Calculated properties

Compound, Space group, Case, Theory, Remark, Calculated minimum direct energy gap [eV], lab value
GaB₃N₂As₂, Pmm2, at 4 GPa, PBE0@PBE, -, 2.450, -
Pb₂HfTiO₆, Amm2, -, HSE03, -, 3.618, -
CaHfTa₂O₈, P2, -, HSE06@PBE, -, 5.968, -
CsRbZrF₆, P3̄m1, +1.5% uniaxial strain along [1-100], HSE06@PBE, -, 9.516, -
LaYAl₂O₆, R32, -1.5% biaxial strain in the (0001) plane, LAK, -, 5.165, -
PbZnO2, P4mm, -, HSE06@PBE, -, 3.062, -
ordered GaTe₀.₅Se₀.₅, P3̄m1, +2% biaxial strain in the (0001) plane, PBE+D3(BJ), doubtful: the gap is so narrow that the bands may be crossed or inverted, 0.088, "GaTe0.5Se0.5 (alloy, monoclinic, C2/m): band gap = 1.8 eV (nanostructure, photoluminescence)"
Ba₃PbTa₂O₉, P6₃/mmc, -, HSE06@PBE, -, 4.335, -